Calculated properties

Crystal  Symmetry  System  Method  Remark  Result
OsNb8Mo3O32  #1  -  HSE06  -  atomic volume 13.9 Å³ per atom
RbBa3Hf3O8F3  #129  -  r2SCAN+rVV10  -  minimum splitting between the top two valence bands near the VBM 0.00 eV; minimum eigenvalue of the hole effective-mass tensor 1.20 m0; energy separation between the VBM and the opposite-spin valence band edge 0.00 eV; splitting between the top two valence bands at the VBM 0.00 eV
Ti3CO3  #11  -  r²SCAN  -  ΔE_f -2.55 eV/atom
Co5Cu3Al8  Pm-3m  -  r²SCAN  -  bulk elastic modulus 156 GPa
BaSrAlTaO6  F-43m  -  r²SCAN  -  atomic volume 12.2 Å³ per atom
CuNbMo2Se6  P63/mcm  -  HSE06  -  calculated bandgap 0.96 eV
AgSnBr3  #161  -  HSE06  -  calculated bandgap 3.06 eV
PrLuO2I2  #99  -  r²SCAN  -  bulk elastic modulus 27 GPa
SiCl2 (silicon(II) chloride)  #62  -  r2SCAN+rVV10  -  magnetic moment per atom 0.00 Bohr magnetons per atom
Sr2CaONH  #62  -  HSE06  -  calculated bandgap 3.12 eV
ScGe (scandium monogermanide)  #63  -  r²SCAN  -  ⟨γ⟩_Wulff 1.09 J m-2; dominant facet family's share of the equilibrium crystal shape (ECS) area 70 %; Wulff shape flatness 1.07; crystal elongation from the Wulff construction 1.03; sphericity of the equilibrium crystal shape 0.87; energy of formation of a 5 nm nanocrystal -0.717 eV/atom
(011) ScTiCo2Si2 surface  #14  -  r²SCAN  on (011), next to Co, Sc, Si and Ti  r²SCAN co-adsorption energy of adjacent N2 fragments -1.38 eV
(001) Tc2Ga3Si surface  #99  -  r²SCAN  -  surface formation energy 1.05 J m-2
Ca5Nb35C39  #83  -  LDA  -  magnetic moment per atom 0.00 Bohr magnetons per atom
CsBa2LaPt2Zn2C12  #164  -  r2SCAN+rVV10  -  ΔE_f -0.34 eV/atom
(SF6)(F2)  #148  (02-21) surface plane  r2SCAN+rVV10  perhaps lowered by a distortion  surface formation energy 0.07 J m-2
KTa3Si6N12  #189  -  r2SCAN+rVV10  -  atomic volume 12.2 Å³ per atom
Ca4AlSi3  #2  -  r²SCAN  -  density ρ 2.27 g/cm3; energy relative to competing phases 7 meV atom⁻¹; E_coh per atom 3.79 eV/atom; DOS at the Fermi level 0.20 per eV per atom
Ti11Mo5N15  #107  neutral N-site vacancy (VN), N-rich regime  r²SCAN  -  ΔE_f 1.85 eV
(10-11) ThNi5 surface  #191  -  r²SCAN  -  surface formation energy 2.19 J m-2
Zr2CN  I41/amd  -  r²SCAN  -  crystal elongation from the Wulff construction 1.01; Wulff shape flatness 1; ⟨γ⟩_Wulff 1.66 J m-2; energy of formation of a 5 nm nanocrystal -1.342 eV/atom; sphericity of the equilibrium crystal shape 0.81
Pt2Bi3  #167  -  r²SCAN  -  magnetic moment per atom 0.00 Bohr magnetons per atom
Cs2LaSb4O12Cl  #148  -  r2SCAN+rVV10  -  bulk elastic modulus 44 GPa
ZnPt3O6  Cmmm  -  r²SCAN  -  magnetic moment per atom 0.00 Bohr magnetons per atom
perovskite lanthanum yttriate  -  -  an estimate of Ce³⁺'s light (PBEsol ΔSCF and a learned potential's force constants)  -  estimated Stokes shift of the Ce³⁺ emission 0.35 eV; predicted full width at half maximum of each of the two Ce³⁺ emission sub-bands at 300 K 234 meV
MgTiTeO6  P42nm  -  PBE0  -  magnetic moment per atom 0.00 Bohr magnetons per atom
SrZrW2N6  C2/c  -  evGW0  -  calculated bandgap 2.97 eV
In3AlO6  #148  gap: HSE06, wavelength: 589, thickness: 500  r2SCAN with independent particles and HSE06's gap, at long wavelengths  -  long-wavelength refractive index (IPA) 1.92; long-wavelength birefringence in the independent-particle approximation 0.015
Nb2N3  Pnma  neutral N vacancy  r²SCAN  -  change in total cell magnetization due to one vacancy 0.00 μB
Zn4Be12PoSe15  #8  -  r2SCANh  -  atomic volume 18.9 Å³ per atom
SrNb8O14  #55  -  r²SCAN  -  r2SCAN-calculated ε_inf 10.95
Ni2Pt2B  P63/mmc  -  r²SCAN  -  density ρ 14.67 g/cm3; energy relative to competing phases 127 meV atom⁻¹; E_coh per atom 5.48 eV/atom; DOS at the Fermi level 0.81 per eV per atom